Simulation summary

Compound, Symmetry, Case, Functional, Remark, Result, experiment
Ca2N2S, C2/c, external pressure of 4 GPa, r2SCAN, -, D(E) averaged from about 0.2 eV below to about 0.2 eV above EF 0.488 states/eV per atom, -
TaWMo2Co12, P-6m2, -2% isotropic strain within the (0001) plane, r2SCAN, -, cell volume per atom 11 Å3/atom, -
KAgF3, Pm-3m, -, SevenNet-0 (machine-learned potential), -, cell volume per atom 17 Å3/atom, KAgF3 (Cmmm): volume = 16.10 Å³/atom (diffraction)
Mn2Fe3Ni2, I4mm, -, PBEsol, doubtful, cell volume per atom 10 Å3/atom, -
WTi2S6, P-31m, -, LDA, -, D(E) averaged from about 0.2 eV below to about 0.2 eV above EF 0.888 states/eV per atom; largest atomic spin magnetic moment 0.000 Bohr magnetons, -
ZnMn2GeO6, R3, -, PBEsol, -, cell volume per atom 10 Å3/atom, -
Cu4CdHgBr8, Amm2, -, PBEsol, -, cell volume per atom 26 Å3/atom, -
BaSr2Sc4O9, R-3m, -, RS-DDH, -, calculated direct band gap 4.762 eV, -
Be2Zn2STe3, Pmm2, external pressure of 0.5 GPa, TASK, -, median photon energy hν for optical transitions 6.486 eV, -
Ba2Ga3Al4Ge, P-4m2, "under biaxial strain of +4.5% in the (001) plane, other dimensions fixed", PET-MAD-S 1.6 (machine-learned potential), -, strain energy Es 31.13 meV/atom; mean in-plane stress (negative in compression) 4.444 GPa, -
urea phase I (CH4N2O), -, external pressure of 6 GPa, TASK, -, hole conductivity effective mass (directional harmonic mean) 4.810 mₑ, -
CrNb2AlC3, R3m, -, OFR2, doubtful: it includes the strain energy of another functional's geometry, E_form -0.3 eV/atom, -
Ba3Sc4O9, R-3, -, PBEsol, -, cell volume per atom 14 Å3/atom, -
MgLa2O4, Cmce, -, HSEsol, -, calculated band gap 4.8 eV, -
CaPbSn2Te4, Imma, Imma order with 46% unlike pairs, mBEEF, doubtful: it includes the strain energy of another functional's geometry, E_form -0.6 eV/atom, -
ZrCr2AlC2, P63/mmc, on the lattice of TiCr2AlC2, PBEsol, -, D(E) averaged from about 0.4 eV below to about 0.4 eV above EF 0.707 states/eV per atom; G_Hill 160.7 GPa; VRH-averaged elastic modulus E 404.6 GPa; stiffness matrix element C11 467.3 GPa; stiffness matrix element C12 175.9 GPa; stiffness matrix element C13 198.0 GPa, -